DFT results

1. orthorhombic Ca2Ge: HSE06 hybrid DFT calculated Eg 0.70 eV
2. cubic LiNiPd2 [Fm-3m, #225]: r2SCAN meta-GGA maximum atomic magnetic moment μ_max 1.17 μ_B, μ0M 0.31 T, absolute spin polarisation at the Fermi level 68 %
3. NaLa2IrO6 [P21/c]: r2SCAN meta-GGA density ρ 7.31 g/cm^3, formation energy ΔEcp relative to the most competing phases -45 meV per atom, cohesive energy per atom 5.82 eV/atom
4. RbSbOF4 [Imma]: r2SCAN meta-GGA density ρ 4.11 g/cm^3, formation energy ΔEcp relative to the most competing phases -20 meV per atom, cohesive energy per atom 3.96 eV/atom
5. hexagonal Hf2Zr3N [P63/mmc, #194]: r2SCAN meta-GGA magnetic moment per atom 0.00 μB per atom
6. monoclinic NaCrF4 [P21/c, #14]: r2SCAN+U largest altermagnetic splitting between spin-up and spin-down bands 0.04 eV, average altermagnetic spin splitting 0.006 eV, stabilization energy of the best altermagnetic state over the best non-altermagnetic state 0.0 meV per magnetic atom
7. orthorhombic YBiThO6 [Imm2, #44]: HSE06 hybrid DFT calculated Eg 1.24 eV
8. Ba2MnTiO6 [R3m]: r2SCAN meta-GGA bulk modulus 131 GPa
9. tetragonal Li2Ca5Ag [I4/mcm, #140]: DFT (PBE) density ρ 2.06 g/cm^3, formation energy ΔEcp relative to the most competing phases 45 meV per atom, cohesive energy per atom 1.97 eV/atom, electronic DOS g(EF) 0.88 per eV per atom
10. monoclinic K4MgZnSn2 [C2/m, #12]: derived from HSE06 under pressure (with r2SCAN's cells and pressures) magnitude of the band gap volume deformation potential (HSE06) 0.12 eV
11. tetragonal Na2SrSnTe4 [I-42m, #121]: r2SCAN+rVV10 formation energy per atom -0.97 eV/atom
12. rhombohedral Ca2NiWO6 [R3, #146]: r2SCAN+U formation energy per atom -2.60 eV/atom
13. monoclinic CaB2O4 [C2, #5]: r2SCAN meta-GGA V/N 10.9 Å³/atom; vs experimental value: CaB2O4 (Pccn): volume 10.35 Å³/atom (diffraction)
14. tetragonal LiNbF6 [P42/m, #84]: r2SCAN meta-GGA bulk modulus 8 GPa
15. hexagonal Sc3BeAl3Si2 [P-62m, #189]: r2SCAN meta-GGA density ρ 3.15 g/cm^3, formation energy ΔEcp relative to the most competing phases 20 meV per atom, cohesive energy per atom 4.59 eV/atom, electronic DOS g(EF) 0.42 per eV per atom
16. B2 ZrCo [Pm-3m], no spin: r2SCAN meta-GGA density ρ 7.89 g/cm^3, cohesive energy per atom 5.33 eV/atom, electronic DOS g(EF) 1.16 per eV per atom; vs experimental value: ZrCo (Pm-3m): density 7.7 g/cm³